| formula | space group | system | experimental value | functional | computed band-gap energy [eV] |
|---|---|---|---|---|---|
| BaAg2SnS4 | I222 | on the r2SCAN structure | band gap = 1.77 eV (orthorhombic, single crystal) | B3LYP | 1.72 |
| CdCl2-type nickel iodide | - | - | band gap = 1.7 eV (charge-transfer gap) | vdW-DF3-opt2 | 0.17 |
| tetragonal zircon bismuth vanadate | - | - | - | HSE06, corrected for spin-orbit coupling | 3.58 |
| orthorhombic Bi6Cu3IS10 | Pnma | geometry: r2SCAN | - | CAM-B3LYP | 3.83 |
| LaB6 | Pm-3m | - | - | B3LYP | 0.00 |
| defect chalcopyrite HgIn2Te4 | - | geometry from r2SCAN plus rVV10 nonlocal correlation | band gap = 0.86 eV (defect chalcopyrite (uncertain), 298 K) | G₀W₀@r2SCAN | 1.45 |
| cubic strontium fluoride | - | - | - | revPBE+D3 | 7.07 |
| orthorhombic O21Se6Sr4V2 | Fdd2 | geometry: r2SCAN | band gap = 2.66 eV (powder, UV-vis diffuse reflectance) | DD-RSH-CAM with spin-orbit coupling | 5.95 |
| tetragonal GeLi2PbS4 | I-42m | - | band gap = 2.41 eV | revPBE+D3 | 2.27 |
| spinel manganese thiochromite | - | - | - | optB88-vdW | 0.33 |
| pyrite-type nickel diselenide | Pa-3 | - | - | optB86b-vdW | 0.00 |
| orthorhombic Ba4O10Ru3 | Cmce | - | - | DFT-HSE06 | 1.64 |
| CsYTe3O8 | R-3 | on the r2SCAN structure | - | PBEsol with its own U and V | 3.42 |
| orthorhombic K4Nb2S11 | Pca21 | geometry from r2SCAN plus rVV10 nonlocal correlation | - | G₀W₀@r2SCAN, plus r2SCAN's shift by spin-orbit coupling | 2.87 |
| spherocobaltite (cobalt carbonate) | - | - | - | r2SCANh | 3.34 |
| cotunnite (PbCl2) | Pnma | on the r2SCAN+rVV10 structure | band gap = 4.86 eV (orthorhombic, 5 K, from n=1 and n=2 excitons, assumed hydrogenic, exciton series) | HISS | 5.22 |
| orthorhombic bismuth tungstate | Pca21 | - | - | DFT-r2SCAN | 2.50 |
| scheelite-type calcium molybdate | - | geometry: r2SCAN | band gap = 4.5 eV (tetragonal scheelite, single crystal, optical absorption) | QSGW with the vertex | 6.54 |
| rhombohedral ClF6Na3Sn2 | R-3c | geometry: r2SCAN | optical gap = 3.88 eV (UV-vis-NIR diffuse reflectance edge) | DD-r2SCANH with spin-orbit coupling | 5.81 |
| phenacite (beryllium silicate) | - | - | band gap = 8.5 eV (single crystal, 300 K, estimate from VUV reflection and luminescence excitation spectra) | RPBE | 5.85 |
| Gd4GaSbS9 | Aea2 | on the r2SCAN structure | band gap = 2.41 eV (orthorhombic) | PBE0 | 3.80 |
| schafarzikite (FeO4Sb2) | - | - | - | r2SCANh | 1.29 |
| monoclinic NaSb | P21/c | geometry from r2SCAN plus rVV10 nonlocal correlation | band gap = 0.82 eV | DD-r2SCANH with spin-orbit coupling | 1.06 |
| tetragonal copper iron selenide | P-42m | - | - | PBE0 | 2.21 |